First-principles data

CaSbO2I (space group Cmcm) by HSE06 hybrid DFT => computed Eg 3.54 eV
AgPSe3 (space group C2/m) by HSE06 hybrid DFT => computed Eg 1.55 eV
Li2In(HPO4)(PO4) (space group P21) by r2SCAN meta-GGA => computed Eg 4.96 eV
Pm3Nb2N6 (space group I4/mmm) by r2SCAN meta-GGA (remark: 4f levels left out) => computed Eg 0.00 eV
corundum (Al2O3) by GW (G0W0 from r2SCAN) => computed Eg 9.70 eV; vs experiment: band gap 8.7 eV (α, single crystal)
Ba3Ga2O5F2 (space group I4/mmm) by HSE06 hybrid DFT => computed Eg 3.29 eV
Rb2LiNbSe4 (space group Fddd) by HSE06 hybrid DFT => computed Eg 2.46 eV
Pd2PbBi (space group Cm) by r2SCAN+rVV10 => computed Eg 0.00 eV
BaMgPF (space group P4/nmm) by HSE06 hybrid DFT => computed Eg 2.46 eV
AgCuCdSiS4 (space group Pc) by HSE06+D3 => computed Eg 2.38 eV
BaCaZr8(PO4)12 (space group P-1) by HSE06 hybrid DFT => computed Eg 6.37 eV
Al2SnO5 (space group Pnnm) by HSE06 hybrid DFT => computed Eg 4.43 eV
NaCuHfSe3 (space group Pnma) by HSE06 hybrid DFT => computed Eg 1.06 eV; vs experiment: NaCuHfSe3 (P21/m): band gap 1.3 eV (powder, diffuse reflectance)
Na2H4Te2O7 (space group P-1) by HSE06 hybrid DFT => computed Eg 5.01 eV
Li2HfTeO6 (space group R3) by r2SCAN meta-GGA => computed Eg 3.96 eV; vs experiment: band gap 3.98 eV (powder)
Cr2Ga (space group I4/mmm) by r2SCAN meta-GGA => computed Eg 0.00 eV